Calculated properties

Formula, Symmetry, Case, Functional, Result, measured
Nowotny–Juza ZnLiN, -, biaxially strained by +1.6% in the (110) plane, PBEsol, density 4.882 g/cc; mean distance to the closest neighbouring atom 2.103 Å; shortest N–neighbor distance in the first coordination shell 2.102 Å; longest center-to-vertex distance in the N coordination polyhedron 2.140 Å; ε⊥ (normal to the (110) plane) -0.849 %, "unstrained ZnLiN (antifluorite type, F-43m): density 4.61 g/cm³"
AlNi₂W, "Fm3̄m, #225", lattice fixed to that of WRu₂Al, PBE, calculated bandgap 0.0 eV, -
Ga₆N₅P, "Cm, #8", biaxially strained by +1.5% in the (001) plane, PBEsol, strain-induced change in total energy 5.054 meV atom⁻¹; average in-plane stress (tensile positive) 4.275 GPa, -
α-CsCl, Pm-3m, -1.5% biaxial strain in the (001) plane, AM05, volume per atom 34 A^3/atom, unstrained CsCl (Pm-3m): volume 35.04 Å³/atom (diffraction)